InAlO3 in Cm
functional: SCAN
cell volume per atom: 11.0 Å3/atom

CaCu5-type LaNi5 in P6/mmm, -1% biaxial strain in the (0001) plane
functional: DFT (LDA)
cell volume per atom: 13.1 Å3/atom
observed: unstrained LaNi5 (P6/mmm): volume 14.42 Å³/atom (diffraction)

tetragonal SnSi6C7 in I-4m2, +2% biaxial strain in the (001) plane
functional: DFT-PBE
cell volume per atom: 11.5 Å3/atom

trigonal ordered Mg0.5Cd0.5Se in P3m1
functional: PET-OMat-S (machine-learned potential)
cell volume per atom: 28.4 Å3/atom

ScGa3Al2N6 in Cm, -0.75% uniaxial strain along [100]
functional: DFT-PBE
cell volume per atom: 11.8 Å3/atom

monoclinic HfGeSiO6 in P2
functional: DFT-PBEsol
cell volume per atom: 18.1 Å3/atom

orthorhombic Zr2ScKO6 in Amm2, at 4 GPa
functional: MACE-MPA-0 (machine-learned potential)
cell volume per atom: 14.3 Å3/atom

HInO2 in Pmn21, -2.4% biaxial strain in the (001) plane
functional: PET-OMat-S (machine-learned potential)
cell volume per atom: 10.1 Å3/atom
observed: unstrained HInO2 (Pmn21): volume 9.80 Å³/atom (diffraction)